When InAl2P3 in P3m1 (on the lattice of InAl2As3) is calculated with LDA, the Hill-averaged shear modulus G_H is 39.58 GPa, the Young's modulus (Voigt–Reuss–Hill average) is 93.95 GPa, the elastic stiffness coefficient c11 is 107.9 GPa, the elastic stiffness coefficient c12 is 24.13 GPa and the elastic stiffness coefficient c13 is 17.21 GPa. We ran PET-OMat-S (machine-learned potential) on ordered In0.2Ga0.8N in No. 160 and found that its Hill-averaged shear modulus G_H is 90.98 GPa, its Young's modulus (Voigt–Reuss–Hill average) is 227.3 GPa, its elastic stiffness coefficient c11 is 289.5 GPa, its elastic stiffness coefficient c12 is 84.81 GPa, its elastic stiffness coefficient c13 is 68.83 GPa and its elastic stiffness coefficient c33 is 337.1 GPa. We ran PET-OMat-S (machine-learned potential) on ordered ZnSe0.5Te0.5 in No. 156 and found that its Hill-averaged shear modulus G_H is 22.60 GPa, its Young's modulus (Voigt–Reuss–Hill average) is 58.37 GPa, its elastic stiffness coefficient c11 is 79.10 GPa, its elastic stiffness coefficient c12 is 35.69 GPa, its elastic stiffness coefficient c13 is 23.75 GPa and its elastic stiffness coefficient c33 is 94.64 GPa. When AuAgSb3 in No. 5 is calculated with MACE-MPA-0 (machine-learned potential), the Hill-averaged shear modulus G_H is 12.06 GPa and the Young's modulus (Voigt–Reuss–Hill average) is 33.90 GPa. When LiLu4AlS8 in F-43m is calculated with MACE-MPA-0 (machine-learned potential), the Hill-averaged shear modulus G_H is 27.03 GPa, the Young's modulus (Voigt–Reuss–Hill average) is 70.05 GPa, the elastic stiffness coefficient c11 is 86.19 GPa, the elastic stiffness coefficient c12 is 42.62 GPa and the elastic stiffness coefficient c44 is 31.23 GPa. We ran PET-OMat-S (machine-learned potential) on MnFe2Pt4Ni5 in Pmmm and found that its Hill-averaged shear modulus G_H is 87.89 GPa, its Young's modulus (Voigt–Reuss–Hill average) is 226.2 GPa, its Voigt-Reuss-Hill Poisson ratio ν_VRH is 0.287, its longitudinal wave speed c_L in a polycrystal is 4.706 km/s, its shear sound speed (polycrystalline) is 2.573 km/s and its Debye temperature from elastic constants is 364.0 K. When PdPt4Ni3 in No. 99 is calculated with EAM (force field), the Hill-averaged shear modulus G_H is 62.81 GPa, the Young's modulus (Voigt–Reuss–Hill average) is 172.2 GPa, the elastic stiffness coefficient c11 is 291.0 GPa, the elastic stiffness coefficient c12 is 196.7 GPa, the elastic stiffness coefficient c13 is 196.7 GPa and the elastic stiffness coefficient c33 is 246.2 GPa. When Ni3Cu3Sn2 in No. 6 is calculated with PET-OMat-S (machine-learned potential), the Hill-averaged shear modulus G_H is 42.81 GPa and the Young's modulus (Voigt–Reuss–Hill average) is 116.5 GPa. We ran PET-MAD-S 1.6 (machine-learned potential) on GaPO4 (gallium orthophosphate) in No. 82 and found that its Hill-averaged shear modulus G_H is 20.32 GPa, its Young's modulus (Voigt–Reuss–Hill average) is 48.42 GPa, its elastic stiffness coefficient c11 is 59.22 GPa, its elastic stiffness coefficient c12 is -10.06 GPa, its elastic stiffness coefficient c13 is 23.21 GPa and its elastic stiffness coefficient c33 is 59.31 GPa. When LuGaAl2O6 in No. 12 is calculated with SevenNet-0+D3(BJ) (machine-learned potential), the Hill-averaged shear modulus G_H is 76.31 GPa, the Young's modulus (Voigt–Reuss–Hill average) is 196.1 GPa, the Voigt-Reuss-Hill Poisson ratio ν_VRH is 0.285, the longitudinal wave speed c_L in a polycrystal is 6.654 km/s, the shear sound speed (polycrystalline) is 3.650 km/s and the Debye temperature from elastic constants is 537.7 K. When InAs (indium(III) arsenide) in No. 205 is calculated with PET-OMat-S (machine-learned potential), the Hill-averaged shear modulus G_H is 24.32 GPa, the Young's modulus (Voigt–Reuss–Hill average) is 62.06 GPa, the elastic stiffness coefficient c11 is 79.41 GPa, the elastic stiffness coefficient c12 is 29.43 GPa, the elastic stiffness coefficient c44 is 23.89 GPa and the Voigt-Reuss-Hill Poisson ratio ν_VRH is 0.276. In the lab, InAs (F-43m) shows a shear modulus of 29.5 GPa (isotropic average of measured elastic constants), a Young's modulus of 76 GPa (polycrystal) and a Poisson's ratio of 0.3. We ran PBEsol on wurtzite cadmium telluride in No. 186 (wurtzite input cell) and found that its Hill-averaged shear modulus G_H is 13.72 GPa, its Young's modulus (Voigt–Reuss–Hill average) is 37.06 GPa, its elastic stiffness coefficient c11 is 60.55 GPa, its elastic stiffness coefficient c12 is 34.23 GPa and its elastic stiffness coefficient c13 is 27.91 GPa. Experiment gives CdTe (F-43m) a shear modulus of 14.2 GPa. Experiment gives CdTe (zincblende, F-43m) a Young's modulus of 37 GPa. When ordered Sn0.25Ge0.5Si0.25O2 in No. 12 is calculated with rigid-ion Morse (force field), the Hill-averaged shear modulus G_H is 143.3 GPa, the Young's modulus (Voigt–Reuss–Hill average) is 364.7 GPa, the Voigt-Reuss-Hill Poisson ratio ν_VRH is 0.272, the longitudinal wave speed c_L in a polycrystal is 8.754 km/s, the shear sound speed (polycrystalline) is 4.898 km/s and the Debye temperature from elastic constants is 760.4 K. When inverse perovskite Ba3PbO is calculated with PBEsol, the Hill-averaged shear modulus G_H is 27.17 GPa, the Young's modulus (Voigt–Reuss–Hill average) is 66.30 GPa, the elastic stiffness coefficient c11 is 74.78 GPa, the elastic stiffness coefficient c12 is 21.78 GPa, the elastic stiffness coefficient c44 is 27.63 GPa and the Voigt-Reuss-Hill Poisson ratio ν_VRH is 0.220. We ran PET-OMat-S+D3(BJ) (machine-learned potential) on In2Ga3N5 in R3m and found that its Hill-averaged shear modulus G_H is 78.96 GPa, its Young's modulus (Voigt–Reuss–Hill average) is 201.1 GPa, its elastic stiffness coefficient c11 is 265.2 GPa, its elastic stiffness coefficient c12 is 88.08 GPa, its elastic stiffness coefficient c13 is 76.40 GPa and its elastic stiffness coefficient c33 is 324.0 GPa. When ordered In0.5Al0.5As0.5P0.5 in No. 31 is calculated with PBEsol, the Hill-averaged shear modulus G_H is 35.70 GPa and the Young's modulus (Voigt–Reuss–Hill average) is 91.46 GPa. We ran PBE+D3(BJ) on P2S3 in C2/m (remark: doubtful) and found that its Hill-averaged shear modulus G_H is 25.71 GPa, its Young's modulus (Voigt–Reuss–Hill average) is 59.25 GPa and its Voigt-Reuss-Hill Poisson ratio ν_VRH is 0.152. We ran PET-OMat-S (machine-learned potential) on RuPdSi4 in R-3m and found that its Hill-averaged shear modulus G_H is 17.39 GPa, its Young's modulus (Voigt–Reuss–Hill average) is 50.19 GPa, its elastic stiffness coefficient c11 is 168.1 GPa, its elastic stiffness coefficient c12 is 136.5 GPa, its elastic stiffness coefficient c13 is 132.4 GPa and its elastic stiffness coefficient c33 is 179.6 GPa. When rhombohedral bismuth(III) selenide in No. 166 is calculated with PBE+D3(BJ), the Hill-averaged shear modulus G_H is 23.88 GPa, the Young's modulus (Voigt–Reuss–Hill average) is 59.29 GPa, the elastic stiffness coefficient c11 is 86.37 GPa, the elastic stiffness coefficient c12 is 23.53 GPa and the elastic stiffness coefficient c13 is 24.27 GPa. Experiment gives Bi2Se3 (R-3m) a Young's modulus of 70 GPa (360 nm film on c-plane sapphire, nanoindentation). When NbP in P-6m2 is calculated with SevenNet-l3i5 (machine-learned potential), the Hill-averaged shear modulus G_H is 125.4 GPa, the Young's modulus (Voigt–Reuss–Hill average) is 307.1 GPa, the relative energy vs. the I41md polymorph is -29.01 meV/atom, the Voigt-Reuss-Hill Poisson ratio ν_VRH is 0.225, the longitudinal wave speed c_L in a polycrystal is 7.427 km/s and the shear sound speed (polycrystalline) is 4.425 km/s. We ran PBE+D3(BJ) on SnSSe in P-3m1 (on the lattice of ZrSSe) and found that its Hill-averaged shear modulus G_H is 24.41 GPa, its Young's modulus (Voigt–Reuss–Hill average) is 61.86 GPa, its elastic stiffness coefficient c11 is 131.1 GPa, its elastic stiffness coefficient c12 is 38.78 GPa and its elastic stiffness coefficient c13 is 20.47 GPa. We ran PET-OMat-S (machine-learned potential) on FePdB2 in No. 38 and found that its Hill-averaged shear modulus G_H is 89.29 GPa and its Young's modulus (Voigt–Reuss–Hill average) is 236.1 GPa. We ran r2SCAN on antifluorite distrontium silicide and found that its Hill-averaged shear modulus G_H is 19.84 GPa, its Young's modulus (Voigt–Reuss–Hill average) is 49.10 GPa, its elastic stiffness coefficient c11 is 70.58 GPa, its elastic stiffness coefficient c12 is 11.45 GPa and its elastic stiffness coefficient c44 is 15.11 GPa. We ran PET-OMAD-S (machine-learned potential) on Ag2HgSiTe4 in No. 121 and found that its Hill-averaged shear modulus G_H is 14.16 GPa, its Young's modulus (Voigt–Reuss–Hill average) is 38.44 GPa, its elastic stiffness coefficient c11 is 57.20 GPa, its elastic stiffness coefficient c12 is 39.06 GPa, its elastic stiffness coefficient c13 is 38.66 GPa and its elastic stiffness coefficient c33 is 56.60 GPa. We ran MACE-MPA-0 (machine-learned potential) on ordered Nb0.75Ta0.25N in No. 221 and found that its Hill-averaged shear modulus G_H is 47.86 GPa, its Young's modulus (Voigt–Reuss–Hill average) is 137.1 GPa, its elastic stiffness coefficient c11 is 617.4 GPa, its elastic stiffness coefficient c12 is 194.2 GPa, its elastic stiffness coefficient c44 is 4.94 GPa and its Voigt-Reuss-Hill Poisson ratio ν_VRH is 0.432. When NiCl2 (nickel(II) chloride) in No. 164 is calculated with vdW-DF-cx, the Hill-averaged shear modulus G_H is 18.80 GPa, the Young's modulus (Voigt–Reuss–Hill average) is 47.05 GPa, the highest spin magnetic moment among all atomic sites is 1.424 Bohr magnetons, the relative energy vs. the R-3m polymorph is -2.31 meV/atom and the Voigt-Reuss-Hill Poisson ratio ν_VRH is 0.252. When NiCl2 (R-3m) is measured, the ordered moment is 2.11 μB (for Ni). We ran PET-OMat-S (machine-learned potential) on InAl11 in No. 38 and found that its Hill-averaged shear modulus G_H is 9.71 GPa and its Young's modulus (Voigt–Reuss–Hill average) is 27.80 GPa. We ran PBE on ordered SnS0.25Se0.25Te0.5 in No. 10 (in the unit cell of Pb4SSeTe2) and found that its Hill-averaged shear modulus G_H is 23.28 GPa and its Young's modulus (Voigt–Reuss–Hill average) is 56.24 GPa. When α-cristobalite silicon dioxide in No. 92 is calculated with PBEsol, the Hill-averaged shear modulus G_H is 39.76 GPa, the Young's modulus (Voigt–Reuss–Hill average) is 61.28 GPa, the elastic stiffness coefficient c11 is 52.38 GPa, the elastic stiffness coefficient c12 is 3.07 GPa and the elastic stiffness coefficient c13 is -7.09 GPa. When it is measured, the shear modulus is 39.1 GPa (α-cristobalite, 298 K, Voigt-Reuss-Hill average), the Young's modulus is 65.17 GPa (α-cristobalite, 298 K, isotropic aggregate average from single-crystal elastic constants), the C11 is 59.4 GPa (Brillouin scattering), the C12 is 3.8 GPa (single crystal, Brillouin scattering) and the C13 is -4.4 GPa (single crystal, Brillouin scattering). When Ca2Mn2N in No. 123 is calculated with PET-OMat-S (machine-learned potential), the Hill-averaged shear modulus G_H is 27.24 GPa, the Young's modulus (Voigt–Reuss–Hill average) is 67.44 GPa, the highest zone-center phonon frequency of the computed cell is 594.1 cm⁻¹, the Voigt-Reuss-Hill Poisson ratio ν_VRH is 0.238, the longitudinal wave speed c_L in a polycrystal is 4.749 km/s and the shear sound speed (polycrystalline) is 2.785 km/s. When Ti2PbSnO6 in R-3 is calculated with SevenNet-l3i5 (machine-learned potential), the Hill-averaged shear modulus G_H is 30.80 GPa, the Young's modulus (Voigt–Reuss–Hill average) is 81.75 GPa, the elastic stiffness coefficient c11 is 157.7 GPa, the elastic stiffness coefficient c12 is 71.11 GPa, the elastic stiffness coefficient c13 is 36.52 GPa and the elastic stiffness coefficient c33 is 120.8 GPa. When MgTiO3 (magnesium metatitanate) in No. 160 is calculated with rigid-ion Morse (force field) (remark: doubtful: the cell is unstable against strain in DFT), the Hill-averaged shear modulus G_H is 30.31 GPa, the Young's modulus (Voigt–Reuss–Hill average) is 84.82 GPa and the Voigt-Reuss-Hill Poisson ratio ν_VRH is 0.399.